Computed values

Ga3BP4 (No. 160) was studied in MACE-MPA-0+D3(BJ) (machine-learned potential), where its volume per atom equals 18 Å^3/atom.
Ru2CoCu (No. 47) (-1.5% (001) biaxial strain) was studied in MACE-MPA-0 (machine-learned potential), where its volume per atom equals 12 Å^3/atom.
Within RPBE, Ti2HfCN2 (No. 156) (+2.4% (0001) biaxial strain) is found to have a volume per atom of 11 Å^3/atom.
AuBiSeTe (No. 156) (pressure: 2 GPa) was studied in MACE-MPA-0 (machine-learned potential), where its volume per atom equals 31 Å^3/atom.
ScNiB4 (No. 55) was studied in PBE, where its volume per atom equals 9 Å^3/atom. When it is measured, the volume is 8.84 Å³/atom (diffraction).
Within PBEsol, WTi3O8 (No. 10) is found to have a volume per atom of 11 Å^3/atom.
Ge2Si (No. 139) was studied in r2SCAN, where its volume per atom equals 19 Å^3/atom.
L10 MnGa (P4/mmm) (at 9 GPa) was studied in r2SCAN, where its volume per atom equals 13 Å^3/atom.
Within PBE, GaAlNP (No. 156) is found to have a volume per atom of 16 Å^3/atom.
AgPb4Se4S4 (No. 160) was studied in PET-OMAD-S (machine-learned potential), where its volume per atom equals 27 Å^3/atom.
Within MACE-MPA-0 (machine-learned potential), Pb5S4Se (No. 139) (pressure: 6 GPa) is found to have a volume per atom of 25 Å^3/atom.
Within TPSS, Ti3Pt2CuAl6 (No. 44) is found to have a volume per atom of 15 Å^3/atom.
Mn2Fe3 (No. 12) was studied in PBE, where its volume per atom equals 11 Å^3/atom.
Pb3Ge3WO12 (R3) (+2% biaxial strain in the (0001) plane) was studied in PBEsol, where its volume per atom equals 18 Å^3/atom.
Within PBE+U, EuGa2As2 (No. 10) is found to have a volume per atom of 25 Å^3/atom.
Dy2Ni6Tl3 (No. 167) was studied in PBE, where its volume per atom equals 17 Å^3/atom.
Within r2SCAN+D3(BJ), CaPbF4 (No. 129) is found to have a volume per atom of 15 Å^3/atom.
Within PBEsol, RuCoB2 (No. 119) is found to have a volume per atom of 9 Å^3/atom.
Fe2Mn (No. 139) (ε_[110] = -1.5%, uniaxial) was studied in LAK (remark: doubtful), where its volume per atom equals 14 Å^3/atom.
TaMnNiAl (No. 216) was studied in SevenNet-0 (machine-learned potential), where its volume per atom equals 13 Å^3/atom.
Mg2LaTe3F (No. 187) (+1.6% (0001) biaxial strain) was studied in PBEsol, where its volume per atom equals 25 Å^3/atom.
WHfS3Te (P3m1) (at 0.5 GPa) was studied in r2SCAN+D3(BJ), where its volume per atom equals 22 Å^3/atom.
Within WC, Ru2IrNi (P3m1) is found to have a volume per atom of 13 Å^3/atom.
Within MACE-MPA-0+D3(BJ) (machine-learned potential), GaAlO3 (No. 8) (ε_[010] = +1%, uniaxial) is found to have a volume per atom of 10 Å^3/atom.
3C-SiC (F-43m) was studied in PET-MAD-S 1.6 (machine-learned potential), where its volume per atom equals 10 Å^3/atom. In experiments on it, the volume is 10.35 Å³/atom (diffraction).
Within LDA, ZrTaC2 (No. 10) is found to have a volume per atom of 12 Å^3/atom.
Within PBEsol, antifluorite Li2Te (No. 225) (pressure: 6 GPa) is found to have a volume per atom of 19 Å^3/atom. In experiments on Li2Te (Fm-3m) at ambient pressure, the volume is 22.93 Å³/atom (diffraction).
inverse perovskite Ba3PbO was studied in MACE-MPA-0 (machine-learned potential), where its volume per atom equals 34 Å^3/atom. In experiments on Ba3PbO (Pm-3m), the volume is 32.54 Å³/atom (diffraction).
Within PBEsol, zinc-blende CdSe is found to have a volume per atom of 28 Å^3/atom. Experimentally, CdSe (P63mc) has a volume of 28.05 Å³/atom (diffraction).
SnF4 (No. 13) was studied in PET-OMat-S+D3(BJ) (machine-learned potential), where its volume per atom equals 14 Å^3/atom. In experiments on SnF4 (I4/mmm), the volume is 13.01 Å³/atom (diffraction).
Within MACE-MPA-0+D3(BJ) (machine-learned potential), MgZn6O7 (No. 12) (ε_[010] = +1.2%, uniaxial) is found to have a volume per atom of 10 Å^3/atom.
Within rVV10, NbWMo2S8 (No. 187) is found to have a volume per atom of 19 Å^3/atom.